Computed values

Calculations on an Au_Cu center in Al3Cu2Ba (Cmcm) (sublattice concentration 1/8) with MS-PBEl yield a density of states within about 0.4 eV of the Fermi energy of 0.272 states/eV per atom.
Calculations on a V_La^0 center in HfLaNO2 (I212121) (30-atom host supercell) with DFT (PBEsol) yield a calculated maximum bandgap in the neighbourhood of the Fermi energy of 2.676 eV and a calculated HOMO-LUMO gap of 0.000 eV. In the lab, undoped HfLaNO2 (Pnma) shows a band gap of 3.35 eV.
With BEEF-vdW, we obtain for InMoO4 (I41md) (remark: doubtful: it includes the strain energy of another functional's geometry) an enthalpy of formation of -1.72 eV atom⁻¹.
Calculations on a Ca_Zr center in WC-type ZrTe (5.56% Ca doping) with r2SCAN meta-GGA yield a density of states within about 0.4 eV of the Fermi energy of 0.387 states/eV per atom.